First-principles data

With PBE+D3(BJ), we obtain for BiAlSe2Te in R3m a volume of 26.3 Å³/atom.
Calculations on As2Ru2Sr in I4/mmm (-3% uniaxial strain along [100], other dimensions held) with SevenNet-0 (machine-learned potential) (remark: without LO-TO splitting) yield a top optical phonon of 225 cm-1.
Calculations on Pt2Mo-type VNi2 in Immm (+1.5% uniaxial strain along [100]) with PET-OMAD-S (machine-learned potential) yield a volume of 11.0 Å³/atom. Experimentally, unstrained VNi2 (Immm) has a volume of 11.57 Å³/atom (diffraction).
With DFT-r2SCAN, we obtain for C4EuZr in C2/m (remark: doubtful: it includes the strain energy of another functional's geometry) an energy of formation of -0.25 eV/atom.
With PET-OMat-S (machine-learned potential), we obtain for TaWAs2 in Pmm2 a lowest optical phonon at the zone centre (negative if imaginary) of 75.79 cm⁻¹.
Calculations on Ga in Cmce (-4.5% biaxial strain in the (001) plane) with DFT-PBEsol yield a lowest optical phonon at the zone centre (negative if imaginary) of 78.08 cm⁻¹.
Calculations on AgAu2In2 in P3m1 with PBE+D3(BJ) yield an energy of formation of 0.03 eV/atom.
With HSE06@PBE, we obtain for WMoSe3Te in P3m1 (-4.5% uniaxial strain along [1-100], other dimensions held) a computed smallest direct gap of 1.565 eV.